Relaxed structures from a DFT study of Re on W's site in WO3 (P21/c)

They can include metastable forms and reference structures, such as a clean host or a free molecule. Learned potentials proposed many of the starting structures, and made any amorphous part.

A periodic cell (O48ReW15, charge -1), relaxed in DD-RSH-CAM with forces of up to 0.26 eV/Å left:
64
Lattice="0 -10.3897 0 10.5708 0 0.0118 5.0934 -5.1948 7.7434" pbc="T T T"
O 1.307 -8.914 0.041
O 3.969 -6.701 0.021
O 9.255 -6.703 0.027
O 3.946 -1.486 0.021
O 9.278 -1.483 0.029
W 6.569 -3.888 1.648
Re 1.283 -9.075 1.71
W 6.565 -9.101 1.663
W 1.28 -3.908 1.661
O 7.832 -10.443 1.798
O 5.187 -10.328 1.786
O 2.545 -5.253 1.788
O 7.822 -5.242 1.795
O 5.177 -5.123 1.782
O 10.466 -5.147 1.783
O 2.566 -10.442 1.858
O 10.467 -10.351 1.86
O 5.302 -2.532 2.043
O 7.919 -7.85 2.087
O 2.658 -7.836 2.113
O 5.314 -7.727 2.062
O 10.566 -7.738 2.108
O 2.642 -2.67 2.086
O 7.928 -2.65 2.061
O 10.579 -2.567 2.082
W 3.895 -11.68 2.2
W 9.23 -11.673 2.205
W 3.922 -6.505 2.199
W 9.209 -6.509 2.202
O 11.782 -9.274 3.849
O 6.488 -4.093 3.823
O 3.911 -11.505 3.923
O 9.174 -11.501 3.928
O 6.488 -9.303 3.854
O 3.913 -6.286 3.917
O 9.178 -6.287 3.919
O 11.774 -4.12 3.861
W 6.46 -9.009 5.547
W 6.463 -3.826 5.508
O 10.272 -13.147 5.65
O 12.963 -12.898 5.64
W 11.749 -8.999 5.556
O 4.988 -7.948 5.648
O 7.673 -7.697 5.636
W 11.744 -3.814 5.553
O 5.001 -13.158 5.678
O 7.665 -12.905 5.666
O 10.273 -7.947 5.655
O 12.963 -7.695 5.652
O 13.156 -10.316 5.949
O 5.269 -10.535 5.981
O 10.558 -10.531 5.973
O 7.872 -10.318 5.95
O 5.288 -5.327 5.986
O 10.551 -5.339 5.988
O 7.862 -5.11 5.954
O 13.164 -5.122 5.957
W 9.131 -11.608 6.067
W 14.412 -11.611 6.073
W 9.123 -6.414 6.068
W 14.423 -6.409 6.075
O 11.693 -14.093 7.687
O 6.405 -8.895 7.686
O 11.69 -8.894 7.671
